Simulation summary

Calculations on InGa₂Al₃N₆ in P3m1, no. 156 with PBE yield a lattice constant a of 3.224 Å and a lattice constant c of 15.82 Å.
Calculations on the (010) surface of Ge2N2O in Cmc21 (11.7 Å film) with PBE yield an ionization potential of 6.62 eV.
Calculations on Cd substituting for Al (6-fold site) in delta-Pd2Al3 in P-3m1 (1 in 18) with PBE yield a substitution energy of 1.29 eV.
Calculations on B₄Al₄P₆SbAs in Imm2, no. 44 with r2SCAN (remark: doubtful: the gap is so narrow that the bands may be inverted) yield a hole mass (harmonic mean over directions) of 0.287 m_e.
Calculations on a Pt_Ru center in RuCuAl₄ in P4/nmm, no. 129 (substitution level 1/4) with PBE yield a lattice constant a of 4.133 Å, a lattice constant c of 11.71 Å, a mean distance from the doped site to its 8 nearest neighbours of 2.577 Å and a change in volume per atom of 0.594 %.
With PBE+D3(BJ), we obtain for a P_S center (site 3 of 4) in WMoS₄ in R3m, no. 160 (+1% (0001) epitaxial strain, dopant fraction 1/16) a calculated widest gap near the Fermi level of 0.217 eV and a calculated gap between filled and empty levels of 0.000 eV. Experimentally, Mo0.5W0.5S2 (R3m) has a band gap of 2.2 eV (nanostructure, 1 layer, 295 K, scanning tunnelling spectroscopy).
With PBE, we obtain for the (11-20) surface of CdZnSe2 in P3m1 (10.5 Å film) an ionization potential of 5.73 eV.
With PBEsol, we obtain for Ru₃Cu in P6̄m2, no. 187 a density of states within about 0.2 eV of the Fermi level of 0.751 states/eV per atom and a mean Fermi velocity of 4.992 10⁵ m/s.
Calculations on the (112̄0) face of WC-type zirconium monosulfide (3.5 Å slab) with PW91 yield a work function of 4.08 eV.
With PBEsol, we obtain for the (101̄0) face of SnGe in P6₃/mmc, no. 194 (6.7 Å slab) (remark: doubtful) a density of states within about 0.2 eV of the Fermi level of 0.563 states/eV per atom.
Calculations on a (101̄0)-oriented slab of zinc oxide (~8 Å thick, outermost O replaced by S) with PBE+D4 (remark: doubtful) yield a work function of 4.97 eV.
With PBE, we obtain for Sc4InN5 in I4/mmm a shear modulus (Hill average) of 133.8 GPa, a Young's modulus (Hill average) of 324.8 GPa, an elastic constant C11 of 390.1 GPa, an elastic constant C12 of 73.51 GPa and an elastic constant C13 of 112.2 GPa.
With PBE, we obtain for the (010) face of BaSnS₂ in P2₁/c, no. 14 (12.5 Å slab) an ionization potential of 3.92 eV.
Calculations on the (010) surface of SrSO3 in P21/m (13.1 Å film) with PBEsol yield an ionization potential of 5.85 eV.
Calculations on Al₄SiO₈ in C2/m, no. 12 with PBEsol yield a mean electron mass of 0.39 electron masses.
Calculations on a sheet of Sn2Pt2S7Se in Cm (1 layer) with optB88-vdW (remark: doubtful) yield an ionization potential of 6.54 eV.
With PBE, we obtain for PdPt3 in Pm-3m an energy of formation of -0.03 eV per atom.
With optB86b-vdW, we obtain for FeB-type titanium monosilicide in Pnma, no. 62 a calculated band gap of 0.00 eV. When it is measured, the band gap is 0 eV (metallic, no gap).
With revPBE, we obtain for the (100) face of MoFeGa in I4mm, no. 107 (5.7 Å slab) (remark: doubtful) a density of states within about 0.2 eV of the Fermi level of 1.189 states/eV per atom.
Calculations on the (110) face of CsCl-type LaZn in Pm3̄m, no. 221 (8.0 Å slab) with PET-MAD-S 1.6 (machine-learned potential) yield a surface energy of 0.84 J/m².
With PBEsol, we obtain for AlBPN in I2₁2₁2₁, no. 24 a volume of 11.2 Å³ per atom.
With SevenNet-0 (machine-learned potential), we obtain for In₂PSb in R3m, no. 160 (remark: without LO-TO splitting) a top optical phonon of 279 cm⁻¹.
With LDA, we obtain for the (001) face of Co₂NiCu₂ in Immm, no. 71 (18.6 Å slab) a net moment of 0.71 μB per atom.
With LDA+U, we obtain for HfZrTi₆O₁₆ in Pmmm, no. 47 (remark: doubtful) a mean electron mass of 1.01 electron masses.
With PBE, we obtain for CaMg₃H₈ in Immm, no. 71 a calculated widest gap near the Fermi level of 2.779 eV and a calculated gap between filled and empty levels of 2.779 eV.
With PBE+rVV10L, we obtain for Pd₂GeSi in Pmc2₁, no. 26 a density of states within about 0.2 eV of the Fermi level of 0.283 states/eV per atom.
With r2SCAN+rVV10, we obtain for LiCo2GaO4 in C2/m a volume of 9.6 Å³ per atom.
Calculations on the (010) face of RhCo₄ in Immm, no. 71 (7.0 Å slab) with PBEsol yield a net moment of 1.54 μB per atom.
Calculations on a neutral Va_Al center in chalcopyrite GaAlP₂ (32-site supercell) with r2SCAN (remark: doubtful) yield a net spin moment of the cell of 0.185 μB and a largest spin moment on one atom of 0.022 μB.
With PBE, we obtain for the (100) face of FeNiSi₂ in P2₁, no. 4 (13.4 Å slab) (remark: doubtful) a surface energy of 1.57 J/m².
With PBE+D4, we obtain for P substituting for O in Al2O3 in R-3 (1 in 24) a calculated widest gap near the Fermi level of 2.615 eV and a calculated gap between filled and empty levels of 0.830 eV. Measurements on undoped Al2O3 (α, R-3c) find a band gap of 8.8 eV (300 K).
Calculations on a 2D sheet of Al₂PbGeI₂ in P3m1, no. 156 (N = 2 layers) with LDA (remark: doubtful) yield a work function of 4.07 eV.